Simulation summary

## Cs2PtF6 (space group Fm-3m), O substituting for F, 16.7% O
B3LYP results
theoretical max. energy gap near EF: 2.405 eV
theoretical HOMO-LUMO gap: 0.000 eV
total spin moment per cell: 1 Bohr magnetons
largest atomic spin magnetic moment: 0.620 Bohr magnetons

## Li₈TiO₆ (space group P6₃cm), neutral F interstitial (Fᵢ), 30-atom cell
PBE0 results
remark: doubtful
theoretical max. energy gap near EF: 4.005 eV

## HfZrGe₂O₈ (space group I-4)
HSE06@PBE results
theoretical max. energy gap near EF: 5.897 eV
theoretical HOMO-LUMO gap: 5.897 eV

## InGaAl₂O₆ (space group Cm), Pb replacing In (Pb_{In}), 1 in 4
PBEsol0 results
theoretical max. energy gap near EF: 1.593 eV
theoretical HOMO-LUMO gap: 1.549 eV
total spin moment per cell: 1 Bohr magnetons
largest atomic spin magnetic moment: 0.283 Bohr magnetons

## HfZrO4 (space group P-4m2), Cu substituting for Zr, 1 in 4
RPBE results
theoretical max. energy gap near EF: 3.287 eV
theoretical HOMO-LUMO gap: 0.294 eV

## Zr₂GeSiO₈ (space group I-4), neutral Ge-on-Zr antisite defect (Ge_{Zr}) (site 2 of 2), 24-atom cell
HSE06@PBE results
theoretical max. energy gap near EF: 3.289 eV
theoretical HOMO-LUMO gap: 3.289 eV

## HfZrS₃Te, neutral Te-on-S antisite defect (Te_{S}) (site 2 of 3) in a sheet, 36-atom cell
HSE06 results
theoretical max. energy gap near EF: 0.511 eV
theoretical HOMO-LUMO gap: 0.511 eV

## SnSi₃O₈ (space group Cmmm), Ge replacing Si (Ge_{Si}) (site 2 of 2), 1 in 6
HSE06@PBE results
theoretical max. energy gap near EF: 4.983 eV
theoretical HOMO-LUMO gap: 4.983 eV

## TlGeI3 (space group Cmcm)
HSE06@PBE results
theoretical max. energy gap near EF: 2.381 eV
theoretical HOMO-LUMO gap: 2.381 eV

## SnSi₄C₅ (space group Imm2), neutral Si-on-C antisite defect (Si_{C}) (next to 3 Si), 30-atom cell
PBEsol results
theoretical max. energy gap near EF: 0.409 eV
theoretical HOMO-LUMO gap: 0.409 eV

## Al₄Se₃S (space group P3m1), neutral Al vacancy (V_{Al}) (site 2 of 4), 32-atom cell
PBE+D3(BJ) results
remark: doubtful: the moment doesn't fit the electron count, so bands are partly filled on this k-mesh
theoretical max. energy gap near EF: 0.712 eV
theoretical HOMO-LUMO gap: 0.000 eV

## GaAl₃N₄ (space group Pmc2₁), In replacing Al (In_{Al}) (site 1 of 3), 1 in 12
LDA results
theoretical max. energy gap near EF: 2.958 eV
theoretical HOMO-LUMO gap: 2.958 eV
measured: Al0.75Ga0.25N (alloy, wurtzite, P63mc): band gap = 5.25 eV (film, 300 K, deep-UV photoluminescence)